Calculated properties

Compound & Symmetry & System & Method & Remark & Result & lab value \\
\hline
tetragonal CaPbSn$_2$Se$_6$ & P4/mmm, #123 & - & DFT (PBEsol) & - & volume 28.4 Å³ per atom & - \\
monoclinic In$_6$Al$_2$N$_7$P & Cm, #8 & - & DFT (PBE) & - & energy of formation -0.10 eV per atom & - \\
Ru4SiPd & P-6m2 & - & DFT (PBE) & - & energy of formation 0.18 eV per atom & - \\
LiF & Fm-3m & +1.6% uniaxial strain along [001] & DFT (PBEsol) & without LO-TO splitting & top optical phonon 319 cm⁻¹ & unstrained LiF (Fm-3m): highest zone-centre phonon 305.2 cm⁻¹ \\